DFT results

At the RPBE level, the (100) surface of HfO2 (P42/nmc) (7.1 Å film) shows an electron affinity of 1.79 eV. As measured, HfO2 (phase not stated) has an electron affinity of 2.5 eV.
At the hybrid DFT (HSE06) level, a N-on-O substitution (N_{O}) (site 4 of 6) in magnesium gallium aluminum oxide (Mg3GaAlO6) (R3m) (1 in 24) shows a calculated gap between filled and empty levels of 2.737 eV, a net spin moment of the cell of 1 μB and a largest spin moment on one atom of 0.599 μB.
According to DFT (PBEsol), NiCdSn2 (P-3m1) (remark: without LO-TO splitting) has a highest zone-center phonon frequency of 199 cm-1.
At the DFT (PBEsol) level, TaAl (P4/mmm) shows a lattice constant a of 2.809 Å, a lattice constant c of 4.160 Å, a density of 10.52 g/cm³, a mean distance to the nearest neighbour of 2.809 Å and a shortest distance between two atoms of 2.809 Å.
At the DFT (PBE) level, ordered GeS0.5Se0.5 (P21/m) shows a hole mass (harmonic mean over directions) of 0.474 m_e.
At the DFT (r2SCAN) level, a neutral O vacancy (next to 1 Ta and 1 Ti) in Sr2TiTaO6 (P4/mmm) (30-atom cell) shows a mean outward shift of the defect site's first shell of neighbours of -0.050 Å and a largest shift of a host atom of 0.142 Å.
At the SevenNet-0 (machine-learned potential) level, Fe2CoNi intermetallic (Pmmm) shows a shear modulus (Hill average) of 49.95 GPa and a Young's modulus (Hill average) of 136.0 GPa.
At the DFT (PBEsol) level, a Sb-on-Zn substitution (Sb_{Zn}) in Zn2SiO4-II (1 in 8) (remark: doubtful: the moment doesn't fit the electron count, so bands are partly filled on this k-mesh) shows a net spin moment of the cell of 0.778 μB and a largest spin moment on one atom of 0.101 μB.
At the DFT (PBEsol) level, the (11-20) surface of Y2Ni2BiSb (R3m) (4.5 Å film) shows a mean distance to the nearest neighbour of 2.531 Å, a distance between the film's outermost nuclei of 2.558 Å and a shortest distance between two atoms of 2.457 Å.
At the DFT (r2SCAN) level, a (010)-oriented surface of hafnium niobium carbide (Hf5NbC6) (C2/m) (4.9 Å film) shows a density of states within about 0.2 eV of the Fermi level of 0.427 states/eV per atom.
At the DFT (LDA) level, a (11-20)-oriented surface of AgIn intermetallic (P-6m2) (4.8 Å film) (remark: doubtful) shows a density of states within about 0.2 eV of the Fermi level of 0.542 states/eV per atom.
At the DFT (PBE) level, the (001) surface of IrRh2Al3 (C2/m) (19.0 Å film) shows a work function of 4.72 eV.
At the DFT (LDA) level, hafnium titanium carbide (Hf2TiC3) (P-3m1) shows a density of states within about 0.4 eV of the Fermi level of 0.158 states/eV per atom.
At the DFT (PBEsol) level, a Mg-on-Ti substitution (Mg_{Ti}) in TiAl intermetallic (C2/m) (1 in 18) shows a substitution energy of 0.97 eV.
At the MACE-MPA-0 (machine-learned potential) level, Ni substituting for Ir in Mo3Ir (Pm-3n) (1 in 8) shows a substitution energy of 0.67 eV.
According to PBEsol+D3(BJ), ordered Zn0.5Cd0.5CO3 (R-3) has a volume of 10.2 Å³/atom.
According to DFT (r2SCAN), a slab cut parallel to the (111) plane of Cu (about 8 Å thick, with Au for the outermost Cu) has a work function of 4.98 eV.
At the DFT (LDA) level, a (010)-oriented surface of MnP-type NiGe (5.1 Å film) shows a mean distance to the nearest neighbour of 2.287 Å, a distance between the film's outermost nuclei of 3.334 Å and a shortest distance between two atoms of 2.285 Å.
At the DFT (r2SCAN) level, Hf3CN2 (I4/mmm) shows a volume of 11.9 Å³/atom.
According to DFT (PBEsol), a (010)-oriented surface of titanium palladium silicide (TiPdSi2) (Pmc21) (4.8 Å film) has a mean distance to the nearest neighbour of 2.412 Å, a distance between the film's outermost nuclei of 3.964 Å and a shortest distance between two atoms of 2.351 Å.
At the DFT (PBE) level, the (110) surface of VMn (Pm-3m) (6.1 Å film) (remark: doubtful) shows a work function of 4.77 eV.
According to DFT (PBEsol), alpha-Li3Sb has a volume of 19.4 Å³/atom. Experimentally, it has a volume of 19.88 Å³/atom (diffraction).
According to DFT (PBE), neutral interstitial H (H_{i}) in ordered InP0.75Sb0.25 (I-42m) (32-atom cell, from the pure elements) (remark: doubtful: it includes the strain energy of another functional's geometry) has a formation energy of 1.54 eV.
At the r2SCAN+rVV10 level, a 2D form of α-SnS (Pnma) (3 layers) shows an ionization energy of 4.57 eV. In experiments on SnS (Pnma), the ionisation energy is 4.71 eV (single crystal, 300 K, XPS).
At the hybrid DFT (HSE06) level, In2Te5 (I4/m) shows a calculated band gap of 1.43 eV.
According to DFT (PBEsol), a slab cut parallel to the (100) plane of InAl6 intermetallic (about 14 Å thick ({221} on the underlying cubic axes)) has a lattice constant a of 2.924 Å, a lattice constant b of 8.939 Å, a mean distance to the nearest neighbour of 2.785 Å and a height between the outermost atoms of 13.46 Å.
According to DFT (LDA), RuFe2Ni intermetallic (P4/mmm) (remark: doubtful: it includes the strain energy of another functional's geometry) has a formation energy of 0.28 eV/atom.
According to DFT (r2SCAN), B2 CuY has a lattice constant a of 3.463 Å. As measured, it has a = 3.476 Å (CsCl type, 298 K).
At the DFT (PBEsol) level, a Zn-on-In substitution (Zn_{In}) in rhombohedral In2O3 (1 in 12) shows a net spin moment of the cell of 0.997 μB and a largest spin moment on one atom of 0.125 μB.
At the DFT (PBEsol) level, RuCo3Ni2 intermetallic (P3m1) shows a volume of 11.0 Å³/atom.
According to DFT (PBE), a Sb-on-Si substitution (Sb_{Si}) (site 5 of 6) in ordered Hf0.25Zr0.25Ti0.5Si2 (Cm) (1 in 16) has a lattice constant a of 7.301 Å, a lattice constant b of 7.316 Å, a lattice constant c of 7.407 Å, a mean distance from the doped site to its 6 nearest neighbours of 2.702 Å and a change in volume per atom of 3.196 %.
According to DFT (PBEsol), a (100)-oriented surface of manganese vanadium oxide (MnVO4) (Cmmm) (9.4 Å film) has a density of states within about 0.2 eV of the Fermi level of 0.336 states/eV per atom, a spin polarisation near the Fermi level of 9.82 % and a largest spin moment on one atom of 2.386 μB.